How well do first-principles methods describe Na5SnAs3 (P21/c)?

Volume
- calculated, r2SCAN: 24.52 Å³/atom
- experiment: 24.83 Å³/atom (diffraction)